DFT results

GaPd$_{2}$Fe (P4/mmm, no. 123) by HSE06 => magnetic moment 0.88 μB/atom
ZrTi2GeO8 (Cm), at 2.5 GPa by rigid-ion Morse (force field) => volume 11.7 Å³/atom
ordered Ga$_{0.125}$Al$_{0.875}$P$_{0.25}$As$_{0.75}$ (Pm, no. 6) by r²SCAN => volume 22.2 Å³/atom
HgN3 (P21/c), at 1 GPa by HSE06+D3 => calculated band gap 3.32 eV
In$_{7}$N$_{2}$P$_{2}$Sb$_{3}$ (R3m, no. 160) by r²SCAN => volume 26.3 Å³/atom
C18H12N2S2 (P-1) by rVV10 => volume 10.4 Å³/atom
AgInSe2 (R3m) by PBEsol => lattice constant a 4.302 Å, lattice constant c 20.57 Å, density 5.751 g/cm³, mean distance to the nearest neighbour 2.576 Å [experimental value: AgInSe2 (chalcopyrite, I-42d): density 5.81 g/cm³ (X-ray)]
NpIr2Ge2 (I4/mmm) by r²SCAN => density of states within about 0.2 eV of the Fermi level 0.471 states/eV per atom, spin polarisation near the Fermi level 24.82 %, largest spin moment on one atom 3.837 μB
Ni$_{12}$PdFe$_{3}$ (P4/mmm, no. 123) by PBEsol => density of states within about 0.4 eV of the Fermi level 0.997 states/eV per atom, spin polarisation near the Fermi level -53.53 %, largest spin moment on one atom 2.833 μB
C14H10N4O4 (P-1), at 0.5 GPa by HSE06+D3 => lattice constant a 3.666 Å, lattice constant b 7.464 Å, lattice constant c 12.19 Å, density 1.532 g/cm³, mean distance to the nearest neighbour 1.138 Å, shortest distance from N to its first shell of neighbours 1.154 Å [experimental value: C14H10N4O4 (P-1): a = 3.684, b = 7.582, c = 12.451 Å (single crystal, 298 K, single-crystal X-ray diffraction, on the paper's own axes)]
Ta$_{2}$Zr$_{2}$C$_{3}$ (C2/m, no. 12) by HSE03 => calculated band gap 0.00 eV
ordered Ga$_{0.8}$Al$_{0.2}$As$_{0.4}$Sb$_{0.6}$ (Imm2, no. 44) by PBEsol => formation energy -0.19 eV/atom
SnGeS3, sheet, +2% biaxial strain in its plane by r²SCAN => mean distance to the nearest neighbour 2.293 Å, height between the outermost atoms 7.057 Å, shortest distance from S to its first shell of neighbours 2.199 Å, longest distance from S to its first shell of neighbours 2.246 Å
Rh$_{3}$HfB (Pm$\bar{3}$m, no. 221) by r²SCAN => formation energy -0.82 eV/atom
Pb$_{2}$CN$_{2}$Cl$_{2}$ (C2/m, no. 12) by r²SCAN => bulk modulus 40 GPa
TaNi$_{2}$LuO$_{6}$ (R3, no. 146) by PBEsol => shear modulus (Hill average) 64.49 GPa, Young's modulus (Hill average) 172.3 GPa, elastic constant C11 262.8 GPa, elastic constant C12 139.4 GPa, elastic constant C13 134.5 GPa
Pt-Ga-Pb compound Pt10GaPb (Pmmm, orthorhombic) by LDA => density of states within about 0.4 eV of the Fermi level 0.840 states/eV per atom
Na2AgAsSeS3 (Cm) by PBEsol (remark: doubtful) => hole mass (harmonic mean over directions) 1.329 m_e
As$_{2}$S$_{3}$ (P$\bar{1}$, no. 2), +0.5% strain applied along the [010] axis by rev-vdW-DF2 => hole mass (harmonic mean over directions) 1.282 m_e, energy relative to the unstrained cell 0.036 meV/atom, uniaxial stress, positive in tension 0.061 GPa
CaGe$_{4}$O$_{9}$ (C2, no. 5) by TPSS (remark: doubtful) => hole mass (harmonic mean over directions) 4.899 m_e
ZnBaO$_{2}$ (P3$_{1}$21, no. 152), -1% strain applied along the [0001] axis by HSE06 => lattice constant a 5.913 Å, lattice constant c 6.665 Å, density 5.793 g/cm³, mean distance to the nearest neighbour 2.113 Å, shortest distance from Zn to its first shell of neighbours 1.935 Å, longest distance from Zn to its first shell of neighbours 2.028 Å [experimental value: unstrained ZnBaO2 (hexagonal, distorted low-quartz type, P3121): a = 5.927 Å]
ordered GeSe$_{0.25}$Te$_{0.75}$ (Cm, no. 8) by PET-OMAD-S (machine-learned potential) => bulk modulus 41 GPa
CdPb$_{3}$Te$_{4}$ (P$\bar{4}$3m, no. 215), lattice parameters set to Pb$_{3}$ZnTe$_{4}$ values by r²SCAN => mean distance to the nearest neighbour 2.924 Å, mean distance from the Cd site to its 4 nearest neighbours 2.820 Å
Fe$_{5}$Sc (P6/mmm, no. 191) by PBEsol => magnetic moment 1.42 μB/atom